Simulation summary

crystal & symmetry & system & functional & remark & result & expt. \\
\hline
wurtzite ZnO & P63mc & - & r2SCANh & - & electronic permittivity 3.91; lowest optical vibration at Γ 95 cm⁻¹; highest vibration at Γ, with the longitudinal shift 587 cm⁻¹ & electronic permittivity = 3.7 (wurtzite, 298 K) \\
SrLu2O4 & Pnma & - & r2SCAN & - & electronic permittivity 3.93; lowest optical vibration at Γ 58 cm⁻¹; highest vibration at Γ, with the longitudinal shift 624 cm⁻¹; lowest polar vibration 69 cm⁻¹; static birefringence 0.209 & - \\
trigonal ordered CdTe$_{0.8}$Se$_{0.2}$ & P3m1 & - & G0W0 with spin-orbit coupling & - & calculated band gap 1.10 eV & CdTe0.8Se0.2 (alloy, F-43m): band gap = 1.43 eV (photoluminescence) \\
rutile SnO2 & P42/mnm & - & HSE06 with independent particles, at long wavelengths & - & long-wave birefringence by independent particles on HSE06's bands 0.080; long-wave refractive index by independent particles on HSE06's bands 1.91 & size of the birefringence = 0.1 (cassiterite, single crystal, at 589 nm, natural mineral), refractive index = 2 (at 589 nm) \\
monoclinic HgSH & P2$_1$/c & - & r2SCAN+rVV10 & - & density 6.57 g/cm³; energy above competing phases 40 meV/atom; cohesive energy 2.18 eV/atom & - \\
tetragonal ScMn$_4$Ga$_4$Al$_4$ & I4/mmm & - & PBEsol & - & mean spin polarisation of a current that phonons alone scatter 1 %; largest spin polarisation along any direction of a current that phonons alone scatter 10 %; size of the mean spin polarisation of a current that phonons alone scatter 1 %; phonon-limited resistivity at 300 K along the best direction 43.26 μΩ cm & - \\
rhombohedral Ca$_3$UO$_6$ & R-3 & - & r2SCAN+rVV10 & - & formation energy -3.45 eV per atom & Ca3UO6 (phase not stated): formation enthalpy = -3.4258 eV/atom (298.15 K, solution calorimetry) \\
LiSc3S4 & Cmmm & - & r2SCAN & - & bulk modulus 87 GPa & - \\
Janus SnSeS & P3m1 & - & r2SCAN+rVV10 & - & calculated band gap 1.20 eV & SnSeS (alloy, P-3m1): band gap = 1.59 eV (nanostructure, diffuse reflectance) \\
monoclinic Mg$_3$In$_2$S$_6$ & C2/m & temperature: 300, grain: 20, mass of: In, mass: 24.3 & Boltzmann equation in r2SCAN, with In's mass set to 24.3 & - & share of the lattice thermal conductivity that is tunnelling between modes at 300 K by the Boltzmann equation in r2SCAN, with one element's mass changed 18.64 %; share of the heat-carrying phonons' scattering that is by four-phonon collisions at 300 K by the Boltzmann equation in r2SCAN, with one element's mass changed 10.3 %; free path beyond which half of the heat is carried at 300 K by the Boltzmann equation in r2SCAN, with one element's mass changed 13.9 nm; lattice thermal conductivity along a at 300 K by the Boltzmann equation in r2SCAN, with one element's mass changed 2.66 W/(m K); lattice thermal conductivity along b at 300 K by the Boltzmann equation in r2SCAN, with one element's mass changed 2.30 W/(m K); lattice thermal conductivity along c at 300 K by the Boltzmann equation in r2SCAN, with one element's mass changed 3.29 W/(m K) & - \\
orthorhombic As$_2$Se$_5$(011) slab & Fdd2 & - & r2SCAN+rVV10 & may be polar & surface energy 0.36 J/m² & - \\
Sr3P14 & P21/c & - & DD-r2SCANH with spin-orbit coupling & - & excess of the least direct gap over the band gap by DD-r2SCANH 0.05 eV & - \\